Calculated properties

| formula | symmetry | experimental value | method | remark | result |
|---|---|---|---|---|---|
| monoclinic SrVSe₃ | P2₁ | - | r2SCAN | - | ρ_calc 4.97 g/cm³; E_compound − E_competing phases 117 meV/atom; cohesive energy 4.16 eV per atom |
| hexagonal NaNbO₂ | P6₃/mmc | - | HSE06 | - | calculated bandgap 2.27 eV |
| CuAlO2 | I-42d | CuAlO2 (R-3m): volume = 10.04 Å³/atom (diffraction) | r2SCAN | - | volume 10.9 Å³ per atom |
| orthorhombic Mg₃Ir₂P₂ (021) | Cmcm | - | r2SCAN | - | electron work function 3.33 eV |
| hexagonal VPtAl | P6₃/mmc | - | Meep, on r²SCAN | - | wire-grid polarisation extinction ratio for 365 nm light 26.7 dB; optical transmission through the wire-grid polarizer (WGP) at 365 nm 65 % |
| cubic Bi₁₂HfO₂₀ | I23 | - | r²SCANh | without LO-TO splitting | highest optical phonon frequency at Γ 705 cm⁻¹ |
| TlUO2(HSeO3)(SeO3) | P21/c | - | strained cells' levels (r²SCAN, without spin-orbit coupling) | - | electron deformation potential 0.8 eV |
| YTiSbO6 | Pna21 | - | HSE06 | - | volume 11.6 Å³ per atom |